formula	space group	system	method	remark	calculated minimum vertical band gap [eV]	measured
ordered Al₀.₈Ga₀.₂N	Immm, no. 71	(001) in-plane biaxial strain of -1.2%	WC	-	3.290	-
Cu₂GeSe₃	Cc, no. 9	-	HISS	-	1.131	band gap 0.81 eV (300 K, optical absorption edge)
ZnHOF	Pmn2₁, no. 31	-	HSE	-	4.952	-
Li₃AsSe₃S	Cm, no. 8	-	RS-DDH	-	3.009	-
Bi2AsPSe8	P1	-	LDA	doubtful: the gap is so narrow that the bands may be crossed or inverted	0.487	-
ordered In₀.₂₅Ga₀.₂₅Al₀.₅N	I4̄2m, no. 121	(001) in-plane biaxial strain of +1.2%	evGW0@r2SCAN	-	3.333	-
In2GeTe	I-42d	+1.6% biaxial strain in the (001) plane, other dimensions held	mBJ	-	0.316	-
Bi₂GeO₅	Cmc2₁, no. 36	(001) in-plane biaxial strain of +1%	HSE	-	3.865	Bi2GeO5 (orthorhombic, Cmc21): optical gap 3.35 eV (powder, nanostructure, from absorption edge near 370 nm, nanosheet microflowers, UV-vis diffuse reflectance)
SnCu₂S₃	Imm2, no. 44	-	HSE	doubtful	0.482	-
ZnBeGe₂P₂As₂	P1, no. 1	-	GGA-PBEsol	-	1.078	-
HfSc₂MgO₆	R3̄, no. 148	-	DD-PBE0+SOC	-	7.381	-
CuLaOS	P4/nmm, no. 129	-	GW (G₀W₀@HSE06)	-	3.060	band gap 3.1 eV (ZrCuSiAs type, direct)